## delafossite cuprous aluminate (#166)
PBEsol results
electron effective mass: 0.67 electron masses

## rhombohedral PbSi7C3Ge5 (#160), 4 GPa
r²SCAN results
lattice constant a: 3.651 Å
lattice constant c: 72.34 Å
density: 4.790 g/cm³
mean distance to the nearest neighbour: 2.121 Å
shortest distance from Si to its first shell of neighbours: 1.853 Å
longest distance from Si to its first shell of neighbours: 2.346 Å

## trigonal AlGa2N3 (#156), under biaxial strain of +2% in the (0001) plane, other dimensions fixed
GW (G0W0@HSE06) results
calculated band gap: 4.12 eV
expt.: AlGa2N3 (alloy, P63mc): band gap = 4.09 eV (film, photoluminescence peak)

## monoclinic W2NbS5Te (#8), under biaxial strain of -1.5% in the (010) plane, other dimensions fixed
rev-vdW-DF2 results
density of states within about 0.2 eV of the Fermi level: 0.404 states/eV per atom
energy relative to the unstrained cell: 4.203 meV/atom
mean in-plane stress, positive in tension: -2.150 GPa

## tetragonal Bi2Au2O2SSe (#99)
TASK results
electron effective mass: 0.27 electron masses

## FeIr4 (C2/m), -2% biaxial strain in the (001) plane
r²SCAN results
density of states within about 0.4 eV of the Fermi level: 0.736 states/eV per atom
largest spin moment on one atom: 3.005 μB

## monoclinic AlCdLiTe3 (#8)
HSE06 results
calculated band gap: 2.17 eV

## tetragonal MnK3Cl5 (#140), ferromagnetic
PBEsol results
magnetic moment: 0.56 μB per atom